Computed values

| formula | space group | case | theory | result | measured |
|---|---|---|---|---|---|
| ordered SrMgZn0.5Hg1.5Si2 | Cm, no. 8 | - | WC | volume 21.3 Å³ per atom | - |
| Sr2NiWO6 | I4/m, no. 87 | -2% [001] uniaxial strain | HSEsol | largest spin moment on one atom 1.723 μB | Sr2NiWO6 (I4/m): ordered moment = 1.9 μB (for Ni, give or take 0.2, at 1.5 K, by neutron diffraction, on a powder) |
| LiCa5Ag5Sn | Imm2, no. 44 | - | DFT-HSE06 | volume 25.0 Å³ per atom | - |
| PbSnO3 | I4/mcm | -1.5% biaxial strain in the (001) plane | rMS-RPBEl | energy relative to the unstrained cell 5.544 meV/atom; mean in-plane stress, positive in tension -3.900 GPa | - |